Simulation summary

compound & space group & system & theory & remark & result & experimental value \\
\hline
Ir3Au & Cmmm & on the lattice of Pt3Au & r2SCAN & - & electron-phonon coupling strength λ 1.045; mean free path of electrons at 300 K 1.818 nm & - \\
orthorhombic ScGaAl$_{2}$N$_{4}$ & Cmmm & under uniaxial strain of -1.2% in the [100] direction & r2SCAN & - & lattice parameter along the a axis 5.886 angstrom; b-axis lattice constant 8.480 angstrom; lattice constant c 2.998 angstrom; density 4.986 g cm⁻³; nearest-neighbor distance averaged over all atoms 2.086 angstrom; minimum first-shell coordination distance d$_{min}$ of Ga 2.064 angstrom & - \\
cubic Ba$_{2}$SnPbO$_{6}$ & Fm$\bar{3}$m & - & r2SCAN & - & density 7.748 g cm⁻³; nearest-neighbor distance averaged over all atoms 2.251 angstrom; lattice parameter along the a axis 8.421 angstrom; mean interatomic distance between tin and its 6 nearest neighbouring atoms 2.057 angstrom; mean interatomic distance between lead and its 6 nearest neighbouring atoms 2.154 angstrom & - \\
Ti2MoAu & Fm-3m & - & PBEsol & without LO-TO splitting & highest-frequency Γ mode without LO–TO splitting 238 1/cm & - \\
hexagonal AlCo$_{3}$Ge$_{2}$ & P6/mmm & - & PBEsol & - & volume 13.4 Å³ per atom & - \\
SrRuO4F & C2/m & on the lattice of CaRuO4F & HSE06 & - & highest spin moment of any atom 0.435 Bohr magnetons & - \\
tetragonal Pd$_{2}$NiAl$_{3}$ & P4/mmm & - & optB88-vdW & - & formation energy from the elements -0.78 eV atom⁻¹ & - \\
hexagonal YHBr$_{2}$ & P6$_{3}$/mmc & - & MN15-L & - & hole effective mass (harmonic mean over directions) 2.665 mₑ & - \\
SrInGeH & P3m1 & - & PBEsol & - & formation energy from the elements -0.43 eV atom⁻¹ & - \\
orthorhombic LiTaO$_{3}$ & Cmmm & - & LDA & doubtful: it includes the strain energy of another functional's geometry & formation energy from the elements -2.85 eV atom⁻¹ & LiTaO3 (rhombohedral, R3c): formation enthalpy -1416 kJ/mol (powder, 298 K, oxide melt solution calorimetry with thermochemical cycle) \\
tetragonal YScV$_{2}$O$_{8}$ & I$\bar{4}$ & - & HSE06 & - & calculated minimum vertical band gap 4.143 eV & - \\
RbSrCO3F & P-6m2 & -1% biaxial strain in the (10-10) plane & r²SCAN+D3(BJ)-ATM & - & volume 16.2 Å³ per atom & unstrained RbSrCO3F (P-6m2): volume 16.65 Å³/atom (293 K, diffraction) \\
monoclinic Sc$_{4}$TeSe$_{5}$ & C2 & - & PET-OMAD-S (machine-learned potential) & - & bulk elastic modulus 65 GPa & - \\
monoclinic Mg$_{2}$CoZn$_{2}$Hg & C2/m & - & r2SCAN & - & frequency of the lowest Γ-point optical mode (negative values denote imaginary frequencies) 50.62 1/cm & - \\
trigonal GeSi$_{2}$ & P$\bar{3}$m1 & under 1.5 GPa pressure & PBEsol & without LO-TO splitting & highest-frequency Γ mode without LO–TO splitting 497 1/cm & - \\
tetragonal AgCd$_{2}$AlTe$_{4}$ & I$\bar{4}$2m & - & HSE06 & without LO-TO splitting & highest-frequency Γ mode without LO–TO splitting 303 1/cm & - \\
tetragonal Al$_{3}$PAs$_{2}$ & I$\bar{4}$m2 & under 1 GPa pressure & PET-OMat-S (machine-learned potential) & - & volume 22.3 Å³ per atom & - \\
tetragonal SrRhGe$_{2}$Si & I4mm & - & HSE06 & - & calculated band gap 0.00 eV & - \\
trigonal K$_{2}$Mg$_{2}$Si$_{2}$O$_{7}$ & P$\bar{3}$1m & - & GW (G0W0@r²SCAN) & - & calculated minimum vertical band gap 8.284 eV & - \\
trigonal InAl$_{2}$PBi$_{2}$ & P3m1 & - & PET-MAD-S 1.6 (machine-learned potential) & without LO-TO splitting & highest-frequency Γ mode without LO–TO splitting 339 1/cm & - \\
Sc2RhPd & P4/mmm & - & HSE06 & doubtful: differences from other cells or methods may come from unequal k-meshes, smearings or other settings & mean density of states in a window of roughly ±0.2 eV centred on E$_{F}$ 0.397 states/eV per atom & - \\
cubic Sc$_{2}$AlHg & Fm$\bar{3}$m & - & PET-OMat-S (machine-learned potential) & - & formation energy from the elements -0.40 eV atom⁻¹ & - \\
trigonal Mg$_{3}$HgO$_{4}$ & P3m1 & - & PBEsol & doubtful: two programs disagree under PBEsol & G$_{Hill}$ 28.81 GPa; Hill-averaged Young's modulus 79.57 GPa; stiffness matrix element C44 19.09 GPa; Poisson's ratio (Voigt–Reuss–Hill average) 0.381; polycrystalline longitudinal sound velocity 5.293 km s⁻¹; polycrystalline transverse sound velocity 2.322 km s⁻¹ & - \\
BSe & Fmm2 & - & r²SCAN+D3(BJ) & - & volume 16.4 Å³ per atom & - \\